First-principles data

* WS2, 2D form, biaxially strained in plane by +1%: HSE06 hybrid DFT calculated minimum vertical band gap 2.145 eV
* ordered Sn0.25Ge0.75S0.5Se0.5 (Imm2), at 1 gigapascals: DFT (PBE) calculated minimum vertical band gap 0.511 eV
* ordered GeS0.75Se1.25 (C2), (001)-plane biaxial strain: -1%: PBE0@PBE calculated minimum vertical band gap 3.516 eV
* W3MoSe8 (Pmm2), -3% uniaxial strain along [010]: GFN1-xTB (tight binding) calculated minimum vertical band gap 1.350 eV
* YSc2InN4 (I-4m2), -3% uniaxial strain along [110], other dimensions held: DFT-LDA calculated minimum vertical band gap 0.452 eV
* LiF2H (R-3m), (0001)-plane biaxial strain: +2%: GW (G0W0 from PBE) calculated minimum vertical band gap 12.28 eV
* ordered Cd0.25Mg0.75O (Amm2): HSE06@PBE calculated minimum vertical band gap 3.229 eV
* H2YGaO4 (Pm): HSEsol calculated minimum vertical band gap 4.846 eV
* 2H delafossite GaCuO2: DFT (PBE) calculated minimum vertical band gap 1.519 eV [measured: GaCuO2 (Pna21): band gap = 1.47 eV (powder, diffuse reflectance absorption edge)]
* InGa2AlP4 (Cm), +2% biaxial strain in the (010) plane: HSE06@PBE calculated minimum vertical band gap 1.841 eV
* AlIn5P6 (Pm): HSE06@PBE calculated minimum vertical band gap 1.443 eV
* ordered AlP0.5As0.5 (P3m1): HSE06@PBE calculated minimum vertical band gap 2.604 eV
* WO3 (Cmcm): PBE+D3(BJ) calculated minimum vertical band gap 1.715 eV [measured: WO3 (P21/c): smallest direct gap = 3.5 eV (direct optical gap, photoelectrochemical)]
* tetragonal BaO2 (I4/mmm), (110)-plane biaxial strain: -2%: HSE06@PBE calculated minimum vertical band gap 3.909 eV
* ZnBeS2 (P-6m2): DFT (PBEsol) calculated minimum vertical band gap 2.052 eV
* K2NiF4-type PbBa2O4: vdW-DF calculated minimum vertical band gap 1.042 eV